Calculated properties

According to r2SCAN+D3(BJ), Sr3Bi2Se6 (strontium bismuth selenide) in R-3m has a cell length a of 4.295 Å, a unit cell dimension c of 61.42 Å, a density of 5.864 g cm⁻³, an average nearest-neighbour interatomic distance of 3.007 Å, a smallest first-neighbour distance of strontium of 3.078 Å and a longest Sr–neighbour distance in the first coordination sphere of 3.087 Å.
At the r2SCAN meta-GGA level, the Pd-Pt-Ag-Ga compound PdPtAgGa in I4/mmm shows a cell length a of 4.125 Å, a unit cell dimension c of 14.38 Å, a density of 13.00 g cm⁻³ and an average nearest-neighbour interatomic distance of 2.656 Å.
At the r2SCAN meta-GGA level, MgHgSe2 (magnesium mercury selenide) in P-4m2 (+3.6% biaxial strain in the (001) plane) shows a cell length a of 4.471 Å, a unit cell dimension c of 5.640 Å, a density of 5.640 g cm⁻³, an average nearest-neighbour interatomic distance of 2.618 Å, a smallest first-neighbour distance of selenium of 2.591 Å and a longest Se–neighbour distance in the first coordination sphere of 2.697 Å.
According to DFT (PBEsol), AuAsO2 in P21/m (-0.8% biaxial strain in the (001) plane) has a cell length a of 6.069 Å, a b lattice parameter of 3.036 Å, a unit cell dimension c of 6.673 Å, a density of 8.776 g cm⁻³, an average nearest-neighbour interatomic distance of 1.916 Å and a smallest first-neighbour distance of gold of 2.043 Å.
According to r2SCAN meta-GGA, InAl2N3 (indium aluminum nitride) in P-3m1 (-0.8% uniaxial strain along [11-20]) has a cell length a of 3.002 Å, a unit cell dimension c of 7.460 Å, a density of 6.047 g cm⁻³, an average nearest-neighbour interatomic distance of 2.086 Å, a smallest first-neighbour distance of indium of 2.263 Å and a longest In–neighbour distance in the first coordination sphere of 2.272 Å.
At the DFT (PBEsol) level, RuGeSi in P-62m shows a cell length a of 6.685 Å, a unit cell dimension c of 3.351 Å, a density of 7.750 g cm⁻³ and an average nearest-neighbour interatomic distance of 2.483 Å.
According to r2SCAN meta-GGA, TiSiC2 in R3m (-0.5% uniaxial strain along [0001]) has a cell length a of 3.187 Å, a unit cell dimension c of 15.95 Å, a density of 3.550 g cm⁻³, an average nearest-neighbour interatomic distance of 1.927 Å, a smallest first-neighbour distance of carbon of 1.892 Å and a longest C–neighbour distance in the first coordination sphere of 2.075 Å.
At the r2SCAN meta-GGA level, L12 TiIr3 in Pm-3m (at 2 GPa) shows a cell length a of 3.843 Å, a density of 18.27 g cm⁻³, an average nearest-neighbour interatomic distance of 2.717 Å and an average Ti-site bond length (12 nearest neighbors) of 2.717 Å. In the lab, TiIr3 (Pm-3m) at ambient pressure shows a = 3.845 Å (diffraction).
According to r2SCAN meta-GGA, GaAl2P3 (gallium aluminum phosphide) in P31m has a cell length a of 6.684 Å, a unit cell dimension c of 6.351 Å, a density of 2.928 g cm⁻³ and an average nearest-neighbour interatomic distance of 2.366 Å.
According to r2SCAN meta-GGA, TiMo7 in P4/mmm (-2% biaxial strain in the (001) plane) has a cell length a of 4.359 Å, a unit cell dimension c of 6.397 Å, a density of 9.829 g cm⁻³, an average nearest-neighbour interatomic distance of 2.701 Å, a smallest first-neighbour distance of molybdenum of 2.698 Å and a longest Mo–neighbour distance in the first coordination sphere of 2.708 Å.
According to r2SCAN meta-GGA, MgCN2 (magnesium cyanamide) in P6_3/mmc has a cell length a of 3.262 Å, a unit cell dimension c of 9.421 Å, a density of 2.460 g cm⁻³, an average nearest-neighbour interatomic distance of 1.467 Å, a smallest first-neighbour distance of carbon of 1.223 Å and a longest C–neighbour distance in the first coordination sphere of 1.223 Å.
According to r2SCAN meta-GGA, AlGaCaSe2S2 in P2_1 (-0.8% biaxial strain in the (010) plane) has a cell length a of 6.915 Å, a unit cell dimension c of 6.921 Å, a density of 3.515 g cm⁻³, an average nearest-neighbour interatomic distance of 2.372 Å and a longest Ga–neighbour distance in the first coordination sphere of 2.423 Å.